Calculated properties

- Li₂MgBr₄ (Cmmm), substitutional Al impurity at the Mg site (AlMg): r2SCAN with HSE06 band edges (remark: further charges may be stable) emission width at 300 K (hole capture at charge -1) 0.66 eV
- KPrF₄ (Pnma), (101) slab, F termination above a half layer of F, K, a half layer of F and Pr, from the bulk band edges: r2SCAN (remark: 4f levels left out) electron affinity 0.2 eV
- spinel MnSc₂Se₄: r2SCAN energy above hull 0.0 meV/atom, cohesive energy 4.74 eV/atom, density 4.45 g/cm³
- VIrSi (Pnma), (001) surface, ending in V over Si: r2SCAN tensile surface stress averaged over directions 0.4 N/m
- Sb₁₆Se₂₁S₃ (P1̄): r2SCAN+rVV10 volume 28 Å³ per atom
- Sr₂ZnP₂ (Ibam), missing P atom (VP): DD-RSH-CAM (remark: further charges may be stable) transition level above valence band (+2/+1) 0.34 eV, transition level below conduction band (+2/+1) 1.27 eV
- YZr₄O₉ (P1), (101̄) slab, 4 O termination above Zr, from the bulk band edges: HSE06 electron affinity 2.0 eV
- LaCo₅P₃ (Cmcm), (100) slab, LaCo₅P₃ termination above LaCo₅P₃: r2SCAN surface energy 1.9 J/m²
- Nb₂Ir₂GaSb (I4̄2d), substitutional Se impurity at the Sb site (SeSb), defect formation energy minimized over growth conditions: r2SCAN with HSE06 band edges (remark: further charges may be stable) formation energy with Fermi level in mid gap 1.09 eV
- Na₄CdU₃N₈ (R3̄m), substitutional Mg impurity at the Na site (MgNa), 3a site at (0, 0, 0): r2SCAN with HSE06 band edges (remark: further charges may be stable) transition level above valence band (+1/0) 1.92 eV, transition level below conduction band (+1/0) 0.35 eV
- Cd2GeBr6 (P-31m): r2SCAN+rVV10 exfoliation energy 12.3 meV/Å², exfoliation energy 57 meV/atom, layer ionisation energy 6.81 eV, layer electron affinity 3.33 eV
- AgBSe₂ (I4̄2d), missing B atom (VB), defect formation energy minimized over growth conditions: r2SCAN with HSE06 band edges formation energy with Fermi level at valence band top (charge +2) 0.86 eV, formation energy with Fermi level at valence band top (charge +1) 0.55 eV, formation energy with Fermi level at valence band top (charge 0) 1.24 eV, formation energy with Fermi level at valence band top (charge -1) 1.68 eV, formation energy with Fermi level at valence band top (charge -2) 2.52 eV, formation energy with Fermi level at valence band top (charge -3) 3.42 eV
- GaV₂O₅ (P1̄), (001) slab, a half layer of O termination above 2 O and GaVO₂: r2SCAN moment within spheres of topmost atoms (V) 0.99 μB
- NiPSe₃ (C2/m), (130) slab, 2 Se termination above Se: r2SCAN+rVV10 surface energy 0.6 J/m²
- HfZrO₄ (Cmmm), Hf self-interstitial (Hfᵢ): r2SCAN with HSE06 band edges (remark: further charges may be stable) transition level above valence band (+4/+2) 3.83 eV, transition level below conduction band (+4/+2) 1.47 eV, transition level above valence band (+2/0) 4.61 eV, transition level below conduction band (+2/0) 0.69 eV, transition level above valence band (0/-1) 4.74 eV, transition level below conduction band (0/-1) 0.56 eV
- SnAs₀.₇₆₇Te₀.₂₃₃ (Fm3̄m), chemically disordered alloy: r2SCAN+rVV10 (remark: The cell didn't keep the structure that is given, since the atoms of one kind of site moved 0.17 Å together and it was strained by 5%, so its values are those of a distorted form) mixing energy 30.8 meV/atom, interaction parameter 0.345 eV per shared site, density 6.59 g/cm³, volume above Vegard's law 3.3 %
- Sc2(SeO3)2(SeO4) (P21/c): r2SCAN volume 15 Å³ per atom [measured: volume 14.50 Å³/atom (298 K, diffraction)]
- TiSnO₄ (Cm), substitutional Al impurity at the Sn site (AlSn), Wyckoff position 2a at (0.68, 0, 0.15), chemical potentials most favourable to the defect: r2SCAN with HSE06 band edges formation energy with Fermi level at valence band top (charge +1) 1.55 eV, formation energy with Fermi level at valence band top (charge 0) 1.71 eV, formation energy with Fermi level at valence band top (charge -1) 2.28 eV
- NaBa₂ReO₆ (Fm3̄m), (100) slab, a half layer of Ba termination above O, from the bulk band edges: HSE06 ionization potential 4.9 eV
- Ag₂ZnI₄ (Pmn2₁), (110) slab, Zn termination above I, from the bulk band edges: r2SCAN+rVV10 electron affinity 3.6 eV
- Sr3Rh8B6 (Fmmm), (001) surface, ending in 3 Rh over 2 B: r2SCAN work function 4.2 eV
- Bi₀.₁₂₅Gd₀.₈₇₅VO₄ (I4₁/amd), chemically disordered alloy: HSE06 calculated band gap 4.2 eV
- diamond-cubic C (Fd3̄m), diffusion of interstitial H, charge state +1: HSE06 migration barrier (in all three dimensions) 0.16 eV
- Cd3BeS4 (P-43m), Be vacancy, in the growth that favours it most: r2SCAN with HSE06 band edges (remark: further charges may be stable) formation energy with Fermi level in mid gap 1.73 eV